Computed values

Pb₃Co₂Y₃ (C2/m, monoclinic) was studied in MACE-MPA-0 (machine-learned potential), where its mean atomic volume equals 23.9 Å³ per atom.
Within MACE-MPA-0 (machine-learned potential), ZrHf₄BN₄ (I4/m, tetragonal) is found to have a mean atomic volume of 12.1 Å³ per atom.
Within DFT-r2SCAN, Pt₆Zr₂B (Fm-3m, cubic) is found to have a mean atomic volume of 15.7 Å³ per atom.
V₇Nb₆ (R-3m, rhombohedral) was studied in DFT-r2SCAN, where its mean atomic volume equals 15.7 Å³ per atom.
AlLuH₆ (R-3m, rhombohedral) (pressurized to 4 GPa) was studied in r2SCAN+D4, where its mean atomic volume equals 7.5 Å³ per atom.
Within DFT-HSE06, BaSiTe₃ (C2/m, monoclinic) is found to have a mean atomic volume of 36.6 Å³ per atom.
Within DFT-r2SCAN, BaCuPS4 (I-4) (+4.5% biaxial strain in the (001) plane) is found to have a mean atomic volume of 26.3 Å³ per atom.
Cu₈Ge (I4/mmm, tetragonal) (pressurized to 10 GPa) was studied in PET-MAD-S 1.6 (machine-learned potential), where its mean atomic volume equals 11.1 Å³ per atom.
Within r2SCAN+D3(BJ), C₃H₅N₃O₈ (Cmc2₁, orthorhombic) (-1% biaxial strain parallel to (001)) is found to have a mean atomic volume of 9.8 Å³ per atom. As measured, unstrained C3H5N3O8 (Cmc21) has a volume of 10.48 Å³/atom (293 K, diffraction).
ordered V₃Te₀.₅Se₀.₅ (P3, trigonal) was studied in DFT-PBEsol, where its mean atomic volume equals 13.5 Å³ per atom.
GaBN₂ (P3m1, trigonal) (-1% biaxial strain parallel to (0001)) was studied in SCAN, where its mean atomic volume equals 8.7 Å³ per atom.
Within DFT-r2SCAN, ordered MgS₀.₅Se₀.₅ (I-42d, tetragonal) is found to have a mean atomic volume of 24.3 Å³ per atom.
MnNiY (Pmma, orthorhombic) was studied in MACE-MPA-0 (machine-learned potential) (remark: doubtful: it relaxed to a cell whose proportions differ from the given one's by over 8%), where its mean atomic volume equals 17.8 Å³ per atom.
ordered GeS₀.₆Te₀.₄ (Immm, orthorhombic) was studied in PET-MAD-S 1.6 (machine-learned potential), where its mean atomic volume equals 22.7 Å³ per atom.
Within MACE-MPA-0 (machine-learned potential), VTiK₄F₁₀ (C2/m, monoclinic) is found to have a mean atomic volume of 18.0 Å³ per atom.
WMoAs2Br2 (P3m1) (-2% biaxial strain in the (0001) plane) was studied in r2SCAN+D3(BJ), where its mean atomic volume equals 19.9 Å³ per atom.
Within DFT-PBEsol, ScGe₂ (scandium digermanide) (Cmcm, orthorhombic) (-0.8% biaxial strain parallel to (001)) is found to have a mean atomic volume of 17.6 Å³ per atom.
Within DFT-PBEsol, Ga₇As₆Sb (R3m, rhombohedral) is found to have a mean atomic volume of 23.5 Å³ per atom.
Within DFT-r2SCAN, MgAu5P (P4/mmm) is found to have a mean atomic volume of 17.8 Å³ per atom.
FeSn8 (P-62m) was studied in AM05, where its mean atomic volume equals 24.2 Å³ per atom.
ReO3-type scandium fluoride (uniaxial strain ε = -1% along [110]) was studied in DFT (LDA), where its mean atomic volume equals 15.5 Å³ per atom. Experiment gives unstrained ScF3 (Pm-3m) a volume of 16.15 Å³/atom (300 K, diffraction).
Within DFT-PBEsol, Mg₂SrAs₂O₈ (R-3, rhombohedral) is found to have a mean atomic volume of 12.2 Å³ per atom.
Within DFT-PBEsol, MnLaGe (P4/nmm, tetragonal) is found to have a mean atomic volume of 20.4 Å³ per atom.
C4H5N3O5 (P-1) was studied in HSE06+D3, where its mean atomic volume equals 9.6 Å³ per atom. Experimentally, C4H5N3O5 (P-1) has a volume of 9.84 Å³/atom (170 K, diffraction).
Within DFT-PBEsol, Gd₂BaSe₃ (C2/m, monoclinic) (+0.8% biaxial strain parallel to (100)) is found to have a mean atomic volume of 27.1 Å³ per atom.
VBaAs₂O₈ (C2/m, monoclinic) was studied in PET-OMat-S (machine-learned potential), where its mean atomic volume equals 15.4 Å³ per atom. In experiments on VBaAs2O8 (P21/c), the volume is 13.99 Å³/atom (diffraction).
Sn₂CuO₃ (P4mm, tetragonal) was studied in r2SCAN+D3(BJ), where its mean atomic volume equals 15.9 Å³ per atom.
ordered Hf₀.₅Ti₀.₅TaSi₂ (Pmmm, orthorhombic) was studied in DFT-HSE06, where its mean atomic volume equals 15.8 Å³ per atom.
Within DFT-PBEsol, Ni₄Pt₄Fe (I4/mmm, tetragonal) is found to have a mean atomic volume of 12.7 Å³ per atom.
ordered Hf₃Te₀.₇₅S₀.₂₅ (P1, triclinic) (+1.2% biaxial strain parallel to (001)) was studied in CHGNet 0.3.0 (machine-learned potential), where its mean atomic volume equals 21.6 Å³ per atom.
CuAu-type copper indium sulfide (uniaxial strain ε = +0.5% along [110]) was studied in PET-OMat-S (machine-learned potential), where its mean atomic volume equals 21.7 Å³ per atom. In the lab, unstrained CuInS2 (I-42d) shows a volume of 21.22 Å³/atom (diffraction).
CaTl2Bi2 (P63/mmc) was studied in DFT-r2SCAN, where its mean atomic volume equals 36.5 Å³ per atom.